Computed values

Calculations on MgHg3O4 [Pmmm] with LDA (remark: doubtful: it includes the strain energy of another functional's geometry) yield an E_f of -1.2 eV atom⁻¹.

With PBEsol, we obtain for NiSnO3 [R3c] (remark: not the ground state; without LO-TO splitting) a maximum zone-center phonon frequency (no LO-TO splitting) of 647 cm^-1.

Calculations on rhombohedral In5Ga3Sb8 [R3m] with BEEF-vdW (remark: doubtful: it includes the strain energy of another functional's geometry) yield an E_f of -0.1 eV atom⁻¹.

With PBEsol, we obtain for rhombohedral In4BAs5 [R3m] a DOS within ~0.2 eV of EF of 0.055 states/eV per atom, a modulus of rigidity (Hill average) of 23.44 GPa, a Hill-averaged Young's modulus of 62.34 GPa, an elastic constant C11 of 85.12 GPa, an elastic constant C12 of 50.22 GPa and an elastic constant C13 of 38.08 GPa.

Calculations on BaSbAuTe3 [P21/m] with PET-OMAD-S (machine-learned potential) yield a lowest optical-branch frequency at the BZ center (negative for an imaginary mode) of 23.94 cm^-1.

Calculations on monoclinic HfZrTiSeS5 [Cm] with r²SCAN+D3(BJ) yield a volume of 22 A^3/atom.

Calculations on rhombohedral BeZn4S2Se3 [R3m] with MACE-MPA-0 (machine-learned potential) yield a bulk modulus K of 64 GPa.

With r²SCAN+D3(BJ), we obtain for trigonal AlAsSiSe [P3m1] (under uniaxial strain of +1% in the [11-20] direction) a lowest optical-branch frequency at the BZ center (negative for an imaginary mode) of 69.48 cm^-1.

With HSE06, we obtain for TaIr [Cmcm] a volume of 16 A^3/atom. When TaIr (Pmma) is measured, the volume is 15.47 Å³/atom (diffraction).

With PBEsol, we obtain for NaCuC2 [P4/mmm] (-1% uniaxial strain along [100]) (remark: without LO-TO splitting) a maximum zone-center phonon frequency (no LO-TO splitting) of 1967 cm^-1.

Calculations on trigonal Ba3CaFe2S9 [P3m1] with rMS-RPBEl (remark: not the ground state) yield a magnetic moment of 0.0 μB per atom.

With HSE06, we obtain for CdSnSiO5 [C2/c] (at 8 GPa) a maximum first-shell bond length around silicon of 1.626 Å and a (V − V0)/V0 of -6.702 %.

Calculations on InAl2N3 [P-3m1] (+1.6% uniaxial strain along [11-20], other dimensions held) with r2SCAN yield an average nearest-neighbor distance ⟨dNN⟩ of 2.094 Å, a minimum distance from In to its nearest neighbors of 2.277 Å and a maximum first-shell bond length around indium of 2.277 Å.

With PBEsol, we obtain for MgHfZn6 [P4/mmm] (remark: without LO-TO splitting) a maximum zone-center phonon frequency (no LO-TO splitting) of 262 cm^-1.

Calculations on GeSi2 [I41/amd] (+0.8% biaxial strain in the (001) plane) with HSE06 yield a calculated E_gap of 0.9 eV.

With LDA, we obtain for cubic LiTaIrAl [F-43m] (at 12 GPa) a volume of 13 A^3/atom.

Calculations on cubic Sc6Ga2O [Fm-3m] with r2SCAN (remark: without LO-TO splitting) yield a maximum zone-center phonon frequency (no LO-TO splitting) of 451 cm^-1.

Calculations on hexagonal Li5Pt [P-62m] with LDA yield an E_f of -0.3 eV atom⁻¹.

With B3LYP, we obtain for orthorhombic Sr4SiGeO8 [F222] a volume of 16 A^3/atom.

With r2SCAN, we obtain for trigonal YScAlN3 [P3m1] (under uniaxial strain of +1.6% in the [1-100] direction) (remark: without LO-TO splitting) a maximum zone-center phonon frequency (no LO-TO splitting) of 677 cm^-1.

With r2SCAN, we obtain for rhombohedral Cd3Hg2Zn2Te7 [R3m] a calculated E_gap of 0.5 eV.

With PBEsol, we obtain for CdZnGa4O8 [R3m] (on the lattice of CdZnIn4O8) a calculated minimum direct band gap of 0.190 eV.

With MACE-MPA-0 (machine-learned potential), we obtain for tetragonal K3NbO4 [I4/mmm] a volume of 17 A^3/atom.

With LDA, we obtain for orthorhombic Pb2ZnSSe2 [Imm2] (remark: doubtful: it includes the strain energy of another functional's geometry) an E_f of -0.5 eV atom⁻¹.

With r2SCAN, we obtain for cubic ZrNi2In [Fm-3m] (keeping the TiNi2In lattice) (remark: without LO-TO splitting) a maximum zone-center phonon frequency (no LO-TO splitting) of 242 cm^-1.

Calculations on hexagonal Ti2Te [P63/mmc] (keeping the Pt2Te lattice) with HSE06 yield a calculated E_gap of 0.0 eV.

With r²SCAN+SOC, we obtain for tetragonal Ta4AlGe [I422] an E_f of -0.3 eV atom⁻¹.

With HISS, we obtain for trigonal Ba2NiPt2 [P-3m1] a DOS within ~0.4 eV of EF of 0.572 states/eV per atom, a modulus of rigidity (Hill average) of 13.01 GPa, a Hill-averaged Young's modulus of 33.86 GPa, an elastic constant C11 of 102.5 GPa, an elastic constant C12 of 27.34 GPa and an elastic constant C13 of 4.64 GPa.

Calculations on hexagonal MgZnO2 [P63mc] with GLLB-SC yield a calculated minimum direct band gap of 3.904 eV. As measured, MgZnO2 (alloy, P63mc) has a band gap of 4.5 eV (film).

Calculations on tetragonal BeAl2Te4 [I-4] with PBEsol (remark: doubtful) yield an average electron effective mass of 1.43 m0.

With LDA, we obtain for monoclinic Rb2LaYO4 [P2/m] a static εr of 17.

With LDA, we obtain for monoclinic MgBe3O4 [Cm] a bulk modulus K of 191 GPa.